{"compound": "MgCd2Zn3Te6", "space_group": "No. 6", "system": "neutral V_Te defect (site 2 of 6), calculated in a cell of 24 atoms", "method": "hybrid DFT (HSE06)", "calculated largest energy gap near the Fermi level [eV]": 1.171, "calculated energy of the lowest unoccupied state relative to the highest occupied state [eV]": 1.171}
{"compound": "Cd3Se2Te", "space_group": "Imm2", "method": "DFT (PBEsol)", "calculated largest energy gap near the Fermi level [eV]": 0.385, "calculated energy of the lowest unoccupied state relative to the highest occupied state [eV]": 0.385}
{"compound": "Ag2GeSTe2", "space_group": "No. 8", "method": "hybrid DFT (HSE06)", "calculated largest energy gap near the Fermi level [eV]": 0.728, "calculated energy of the lowest unoccupied state relative to the highest occupied state [eV]": 0.728}
{"compound": "Fe3Al2Si3", "space_group": "No. 2", "method": "hybrid DFT (HSE06)", "calculated largest energy gap near the Fermi level [eV]": 0.984, "calculated energy of the lowest unoccupied state relative to the highest occupied state [eV]": 0.984, "experiment": "band gap = 0.18 eV (polycrystal, Arrhenius plot of resistivity)"}
{"compound": "BeCdSe2", "space_group": "I-42d", "method": "evGW@r2SCAN", "calculated largest energy gap near the Fermi level [eV]": 2.969, "calculated energy of the lowest unoccupied state relative to the highest occupied state [eV]": 2.969}
{"compound": "NaCaLuH6", "space_group": "P-6", "system": "neutral H vacancy (10-fold site), 27-atom cell", "method": "TASK", "calculated largest energy gap near the Fermi level [eV]": 2.423, "calculated energy of the lowest unoccupied state relative to the highest occupied state [eV]": 1.832}
{"compound": "K4IrO4", "space_group": "C2/m", "system": "F substituting for O, 1 in 16", "method": "HISS", "remark": "doubtful", "calculated largest energy gap near the Fermi level [eV]": 2.771, "calculated energy of the lowest unoccupied state relative to the highest occupied state [eV]": 2.771, "net spin magnetisation per cell [μ_B]": 11}
{"compound": "rubidium lithium indium fluoride Rb₂LiInF₆", "space_group": "Fm3̄m, cubic", "system": "K dopant on a Rb site, 1 of 8 replaced", "method": "DD-r2SCANH", "calculated largest energy gap near the Fermi level [eV]": 11.32, "calculated energy of the lowest unoccupied state relative to the highest occupied state [eV]": 11.32}
{"compound": "In2Si2O7", "space_group": "No. 12", "method": "DD-RSH-CAM", "calculated largest energy gap near the Fermi level [eV]": 6.630, "calculated energy of the lowest unoccupied state relative to the highest occupied state [eV]": 6.630}
{"compound": "LiScTi2O6", "space_group": "No. 146", "system": "neutral Li_Sc defect, calculated in a cell of 40 atoms", "method": "GW (G0W0@r2SCAN)", "calculated largest energy gap near the Fermi level [eV]": 3.594, "calculated energy of the lowest unoccupied state relative to the highest occupied state [eV]": 0.804}
{"compound": "Rb3KS2", "space_group": "P-4m2", "system": "Br substituting for S, 1 in 8", "method": "PBEsol+D3", "calculated largest energy gap near the Fermi level [eV]": 1.698, "calculated energy of the lowest unoccupied state relative to the highest occupied state [eV]": 0.000}
{"compound": "Rb2ThPbS4", "space_group": "P2/m", "system": "Br substituting for S (next to 1 Pb, 3 Rb and 2 Th), 12.5% Br", "method": "r2SCAN+rVV10", "calculated largest energy gap near the Fermi level [eV]": 1.660, "calculated energy of the lowest unoccupied state relative to the highest occupied state [eV]": 0.484}
{"compound": "CaMg5As4", "space_group": "No. 164", "system": "Al_Mg defect (site 1 of 3), 1 out of 35", "method": "hybrid DFT (HSE06)", "calculated largest energy gap near the Fermi level [eV]": 0.513, "calculated energy of the lowest unoccupied state relative to the highest occupied state [eV]": 0.389, "net spin magnetisation per cell [μ_B]": 1, "maximum local spin moment [μ_B]": 0.333}
{"compound": "Cs4HgP2", "space_group": "R-3m", "method": "r2SCAN-L", "calculated largest energy gap near the Fermi level [eV]": 0.894, "calculated energy of the lowest unoccupied state relative to the highest occupied state [eV]": 0.894}
{"compound": "Mg3Cd3S5Se", "space_group": "No. 6", "system": "Bi_Mg defect (site 3 of 3), 1 out of 6", "method": "hybrid DFT (HSE06)", "calculated largest energy gap near the Fermi level [eV]": 1.062, "calculated energy of the lowest unoccupied state relative to the highest occupied state [eV]": 0.489, "net spin magnetisation per cell [μ_B]": 1, "maximum local spin moment [μ_B]": 0.338}
{"compound": "CsLiMnTe2", "space_group": "No. 119", "system": "neutral Li_i defect, calculated in a cell of 45 atoms", "method": "DFT (PBEsol)", "remark": "not the ground state", "calculated largest energy gap near the Fermi level [eV]": 0.433, "calculated energy of the lowest unoccupied state relative to the highest occupied state [eV]": 0.000}
{"compound": "Ba2OsHO6", "space_group": "Cm", "system": "neutral O vacancy (site 1 of 5), 30-atom cell", "method": "hybrid DFT (HSE06)", "remark": "not the ground state; doubtful", "calculated largest energy gap near the Fermi level [eV]": 1.408}
{"compound": "CuPN2", "space_group": "No. 122", "method": "AM05", "calculated largest energy gap near the Fermi level [eV]": 1.788, "calculated energy of the lowest unoccupied state relative to the highest occupied state [eV]": 1.788}
{"compound": "InGaAl2Sb4", "space_group": "Amm2", "method": "evGW@r2SCAN", "calculated largest energy gap near the Fermi level [eV]": 1.186, "calculated energy of the lowest unoccupied state relative to the highest occupied state [eV]": 1.186}
{"compound": "LiMnPO5", "space_group": "No. 2", "method": "hybrid DFT (HSE06)", "calculated largest energy gap near the Fermi level [eV]": 2.717, "calculated energy of the lowest unoccupied state relative to the highest occupied state [eV]": 2.717, "maximum local spin moment [μ_B]": 2.571}
{"compound": "Cu2ZnGeS2Te2", "space_group": "No. 5", "method": "DFT (r2SCAN)", "calculated largest energy gap near the Fermi level [eV]": 0.388, "calculated energy of the lowest unoccupied state relative to the highest occupied state [eV]": 0.388}
{"compound": "LiSrCuF6", "space_group": "No. 149", "method": "LDA+U", "calculated largest energy gap near the Fermi level [eV]": 4.525, "calculated energy of the lowest unoccupied state relative to the highest occupied state [eV]": 2.015}
{"compound": "LaBiAl2O6", "space_group": "No. 146", "system": "neutral La_Al defect (site 2 of 2), calculated in a cell of 40 atoms", "method": "hybrid DFT (HSE06)", "calculated largest energy gap near the Fermi level [eV]": 4.087, "calculated energy of the lowest unoccupied state relative to the highest occupied state [eV]": 4.087}
{"compound": "Hf2ZrSnSe8", "space_group": "P3m1", "system": "Al substituting for Sn, 1 in 4", "method": "HISS", "calculated largest energy gap near the Fermi level [eV]": 1.059, "calculated energy of the lowest unoccupied state relative to the highest occupied state [eV]": 0.000, "maximum local spin moment [μ_B]": 0.179}